| Compound | Symmetry | measured | Theory | Remark | Calculated energy gap [eV] |
|---|---|---|---|---|---|
| Bi2MoO6 | P2_1/c | Bi2MoO6 (orthorhombic gamma (Aurivillius), Pca21): band gap 2.64 eV (powder, UV-visible diffuse reflectance) | RPBE | it relaxed far from the starting structure | 3.39 |